Calculated properties

Rb2CuNbOTe3 (P21/c, monoclinic) by HSE → calculated bandgap energy 2.13 eV
Ta-Ir compound TaIr7 (P-6m2, hexagonal) by r²SCAN → total magnetic moment per atom 0.00 Bohr magnetons per atom
Cu2NiO4 (C2/c), (010) surface by r²SCAN+U+rVV10 → ionization potential 7.16 eV
Ba6AgS5 (barium silver sulfide) (C2/m, monoclinic) by r²SCAN+rVV10 → cell volume per atom 33.3 Å³ per atom
Nd-Ir-In compound NdIrIn (P-62m, hexagonal), (11-21) face by r²SCAN (remark: on the IrIn side of (11−21), C next to Ir, H to Ir and Nd) → r2SCAN final-state (FS) energy of CH4 split into neighbouring adsorbates 0.03 eV
NaInTe2 (sodium indium telluride) (R-3m, rhombohedral) by r²SCAN+rVV10 → cell volume per atom 29.7 Å³ per atom [measured: NaInTe2 (I4/mcm): volume 31.53 Å³/atom (diffraction)]
Ni33O32 (nickel oxide) (P-42m, tetragonal) by r²SCAN → cell volume per atom 9.2 Å³ per atom
Nd(NH2SO3)3·2H2O (P-1, triclinic) by r²SCAN+D4 → shear modulus 16 GPa, Young's modulus (Y) 40 GPa
Mn6Ge2B (Fm-3m, cubic) by r²SCAN → total magnetic moment per atom 0.00 Bohr magnetons per atom
ordered In1.75Ga0.25O3 (C2/c, monoclinic), neutral O vacancy by r²SCAN → vacancy-induced change in total magnetic moment 0.00 Bohr magnetons
Fe2SiN3 (Cmc21, orthorhombic) by r²SCAN → cell volume per atom 10.6 Å³ per atom
(001) CuMnTeO6 surface (C2, monoclinic), on: cation by r²SCAN+U → E_ad of H2O on a metal(loid) cation -1.09 eV, E_ad of NH3 on a metal(loid) cation -1.56 eV, cation-site adsorption energy of H2O relative to that of NH3 0.47 eV
ScHfO3F (P21/c, monoclinic) by r²SCAN+rVV10 → cell volume per atom 11.4 Å³ per atom
Na12V4O15(O2) (P1, triclinic) by HSE → calculated bandgap energy 4.96 eV
gamma-Cu2V2O7 by r²SCAN+U → shear modulus 40 GPa, Young's modulus (Y) 103 GPa
FeSbO4 (P-421m, tetragonal) by HSE → total magnetic moment per atom 0.00 Bohr magnetons per atom
CaCo3As8O16 (P-4b2, tetragonal) by r²SCAN+U → bulk modulus K 61 GPa
Ti10Mo6N15 (titanium molybdenum nitride) (P4/mmm, tetragonal) by r²SCAN → ΔE_f -1.35 eV atom⁻¹
Y2MgSe4 spinel by r²SCAN → volumetric mass density 4.37 g cm⁻³, E_compound − E_competing phases 2 meV per atom, cohesive energy (E_coh) 4.85 eV atom⁻¹
B2 NiSi (Pm-3m, cubic) by r²SCAN → ΔE_f -0.23 eV atom⁻¹ [measured: NiSi (Pnma): formation enthalpy -86.3 kJ/mol]
Ti2O3S (P4/nmm) by r²SCAN+rVV10 → total magnetic moment per atom 0.00 Bohr magnetons per atom
CsRbSc6Hf4N12 (P2/m, monoclinic) by GGA-PBEsol → volumetric mass density 7.41 g cm⁻³, E_compound − E_competing phases 39 meV per atom
CsBeAlTe3 (cesium beryllium aluminum telluride) (C2/c, monoclinic) by r²SCAN+rVV10 → bulk modulus K 29 GPa
GaVO4 (I-43d) by r²SCAN → bulk modulus K 46 GPa
CaCuSe4O10 (P-1, triclinic) by r²SCAN+U+rVV10 → ΔE_f -1.21 eV atom⁻¹
Bi3Ga5O12 (bismuth gallium oxide) (Ia-3d, cubic) by r²SCAN → volumetric mass density 7.88 g cm⁻³, E_compound − E_competing phases 25 meV per atom, cohesive energy (E_coh) 4.54 eV atom⁻¹
Rh-Pd-Be compound Rh4Pd2Be5 (I4/mmm, tetragonal) by r²SCAN → total magnetic moment per atom 0.00 Bohr magnetons per atom
SrSn2As2 (strontium tin arsenide) (R-3m, rhombohedral) by rev-vdW-DF2 → total magnetic moment per atom 0.00 Bohr magnetons per atom
Mg7TiO9 (magnesium titanium oxide) (I4/mcm, tetragonal) by HSE → total magnetic moment per atom 0.00 Bohr magnetons per atom
Y2Mn2B7C (Pmc21, orthorhombic) by r²SCAN → cell volume per atom 9.6 Å³ per atom
HgBe2Se3 (mercury beryllium selenide) (C2221, orthorhombic) by an optimally tuned hybrid (PBE-based) → tuned short-range exact-exchange mixing parameter 33.2 %, spread Ω of the Wannier function used in the optimal tuning 2.57 Å²
Na3Ga3As4O12 (F-43c, cubic) by r²SCAN → ΔE_f -1.67 eV atom⁻¹